We ran rVV10 on C8H24Al2N2 in P2_1/c and found that its modulus of rigidity (Hill average) is 4.40 GPa, its aggregate Young's modulus Y (VRH) is 11.56 GPa and its Poisson's ratio from the Hill-averaged bulk and shear moduli is 0.314. We ran MS0 on Mg5SnS4Te2 in P3m1 and found that its formation energy per atom is -1.1 eV atom⁻¹. We ran r2SCAN+D3(BJ) on Ta3NbW2Ag2 in Pmm2 (at 3 GPa) and found that its V/N is 17 Å³/atom. When Mg2Cd5Se2Te5 in R3m is calculated with r²SCAN, the directionally averaged hole effective mass (harmonic mean) is 0.306 mₑ. When Ca3HfTiO7 in I4mm is calculated with PBEsol+U, the electron effective mass m* is 0.74 mₑ. When Ag2TlSe2 in I4/mmm (in the Cu2TlSe2 lattice) is calculated with GGA-PBEsol, the DOS within ~0.2 eV of E_F is 0.498 states/eV per atom. We ran GGA-PBEsol on K2AuCuSe2 in C2/m (biaxial ε_∥ = +0.75%, (010) plane) (remark: doubtful) and found that its directionally averaged hole effective mass (harmonic mean) is 0.370 mₑ. We ran HSE on Nb2Ru3Mo4 in P-3m1 and found that its V/N is 15 Å³/atom. We ran r2SCAN+SOC on Ca8Pd5AuZn2 in Fmm2 (Fmm2 order with 17% unlike pairs) (remark: doubtful: it includes the strain energy of another functional's geometry) and found that its relative energy vs. the Fmm2 ordering with 33% heteroatomic pairs is -0.787 meV/atom. We ran r2SCAN+D3(BJ) on SnV2Te3Se3 in P3m1 (remark: doubtful: it includes the strain energy of another functional's geometry) and found that its formation energy per atom is -0.4 eV atom⁻¹. We ran HSE on Ga2O6BrCl in R3m and found that its C33 is 10.08 GPa, its C44 is 5.91 GPa, its Poisson's ratio from the Hill-averaged bulk and shear moduli is 0.247, its aggregate compressional wave velocity V_P is 2.575 km s⁻¹, its polycrystalline shear wave velocity is 1.492 km s⁻¹ and its Debye temperature from elastic constants is 186.8 K. When orthorhombic silicon(IV) sulfide is calculated with r2SCAN+D3(BJ), the V/N is 24 Å³/atom. In experiments on it, the volume is 24.65 Å³/atom (diffraction). When manganese diboride in Pmmn is calculated with PBEsol+SOC, the net spin moment is 0.1 Bohr magnetons per atom. As measured, MnB2 (AlB2 type, P6/mmm) has a saturation moment per atom of 0.0833 μB (bulk magnetic measurements). We ran DFT-LDA on V2TiReS8 in Pmm2 (Pmm2 configuration, 57% heteroatomic pairs) and found that its DOS within ~0.4 eV of E_F is 0.347 states/eV per atom, its spin polarization around the Fermi energy is 11.04 % and its maximum site-projected spin moment is 0.696 μ_B. We ran HSE on ordered Si2.5Ge0.5N4 in Cc and found that its computed minimum direct band gap is 5.863 eV. When SnPbMg2Se2Te2 in P3m1 (biaxial ε_∥ = -1%, (0001) plane) is calculated with WC, the computed minimum direct band gap is 1.484 eV. We ran DFT-LDA on elemental nitrogen in Immm (under an applied pressure of 3 GPa) and found that its computed minimum direct band gap is 6.843 eV. In the lab, N2 (Pa-3) shows an optical gap of 8.5 eV (film, 6 K, VUV absorption). When dipalladium silicide in Fm-3m is calculated with HSE, the DOS within ~0.2 eV of E_F is 0.477 states/eV per atom and the mean Fermi velocity ⟨v_F⟩ is 7.222 10⁵ m/s. We ran DFT-LDA on Zr4O2SbS in P-6m2 (+0.75% shear strain between [0001] and [1-100]) and found that its DOS within ~0.2 eV of E_F is 0.507 states/eV per atom. When IrTe6Br3 in R-3c (on the lattice of IrTe6I3) is calculated with r2SCAN+rVV10, the computed minimum direct band gap is 1.460 eV. When C6H4BrNO in P2_1 is calculated with HLE16 (remark: doubtful), the electron effective mass m* is 5.47 mₑ. When BaPd4O8 in R-3m (on the lattice of BaNi4O8) is calculated with r²SCAN (remark: doubtful: the cells may differ in a second way, such as a distortion that only some of them made, so their differences needn't come from the stated change), the DOS within ~0.4 eV of E_F is 0.604 states/eV per atom. When HfSn2Te6 in C2/m (-1.5% uniaxial strain parallel to [001]) is calculated with rev-vdW-DF2, the V/N is 31 Å³/atom. When WPS5 in C2/c is calculated with PET-MAD-S 1.6 (machine-learned potential), the V/N is 21 Å³/atom.